Crystal  Space group  System  lab value  Method  Remark  Calculated smallest direct gap [eV]
La2V2O9  No. 12  -  -  PBEsol  doubtful: the gap is so narrow that the bands may be crossed or inverted  0.020
Ga3AlAs4  P3m1  +1.5% biaxial strain in the (0001) plane, other dimensions held  Ga0.75Al0.25As (alloy, F-43m): band gap = 1.81 eV (film, 300 K, direct, reflectivity)  PBE0@PBE  -  1.823
Cs2Pb2Cl5Br  No. 65  sheared by +3% between the [010] and [100] axes  -  PBEsol  -  1.827
Y3ScIn2N6  No. 47  (001) biaxial strain, ε∥ = +3%, ε⊥ = 0  -  HSE06  -  1.003
InGaPAs  No. 160  -  -  rSCAN  doubtful: the gap is so narrow that the bands may be crossed or inverted  0.069
ScZn2Se3F  No. 187  -  -  HSE06  -  2.261
Cs2SnPbCl3Br3  No. 6  -  -  LAK  -  1.917
delafossite AgInO2  -  -  smallest direct gap = 3.0 eV (3-layer polytype, powder, diffuse reflectance)  LAK  -  1.844
GaAl3P2Sb2  No. 115  biaxial ε∥ = +2%, (001) plane  -  PBE+D3(BJ)  -  0.725
LiAgTa2O6  No. 155  (0001) biaxial strain, ε∥ = +3%, ε⊥ = 0  -  PBEsol  -  1.955
monoclinic InSe  No. 12  -  InSe (hexagonal layered): smallest direct gap = 1.4 eV  GW (G₀W₀@LDA)  -  1.783
Pb2TiSnO6  No. 123  -  -  LDA  -  1.819
CaPbTi2O6  P4/mmm  at 4 GPa  -  r2SCAN  -  2.542
GeP  -  2D sheet  -  PBE0@PBE  -  3.130
SiGe  P3m1  +2.4% biaxial strain in the (0001) plane  -  B3PW91  -  1.353
19H-SiC  -  -  SiC (3C, F-43m): smallest direct gap = 6.0 eV (298 K)  GFN1-xTB (tight binding)  -  3.015
GeSi2O6  No. 5  uniaxially strained by +2.4% along [001], zero transverse strain  -  HSE06@PBE  -  6.810
AsF5  I4/m  +1% biaxial strain in the (001) plane  -  HSE06@PBE  -  5.891
Al2PAs  Pmn21  -  -  HSE06  -  2.151
Cd4Hg2STe5  No. 156  +2% [0001] uniaxial strain  -  HSE06  -  0.153
Ga2Al2P3As  Amm2  +2.4% uniaxial strain along [010]  -  GLLB-SC  -  2.164
LiMg4As3  No. 187  -  -  r2SCAN  -  0.269
CsLi6BiO6  R-3m  -  -  PBE0@PBE  -  3.700
CsPbI2Br  No. 123  at p = 4 GPa  -  PBEsol  -  0.559